Calculated properties

Mg2PN3 [Cmc21] by DD-RSH-CAM → computed largest energy gap near the Fermi level 5.972 eV, computed E_gap (HOMO-LUMO) 5.972 eV [measured: band gap = 5.3 eV (powder, N K-edge X-ray emission and absorption spectroscopy)]
monoclinic intermetallic NiCu5Al4 [Cm, #8], neutral Al_Cu defect (next to 6 Al, 4 Cu and 2 Ni), 30-atom cell, from the pure elements by TM (remark: doubtful: it includes the strain energy of another functional's geometry) → ΔEf 0.10 eV
YSc2Pd4Zn [R-3m], (11-20) surface, 11.4 Å film by r²SCAN+SOC (remark: doubtful: it includes the strain energy of another functional's geometry) → surface formation energy 1.25 J/m²
monoclinic Pb5S2SeTe2 [C2/m, #12], neutral Se_Pb defect (next to 2 S, 1 Se and 3 Te), 30-atom cell by M06-2X → computed largest energy gap near the Fermi level 3.348 eV, computed E_gap (HOMO-LUMO) 3.348 eV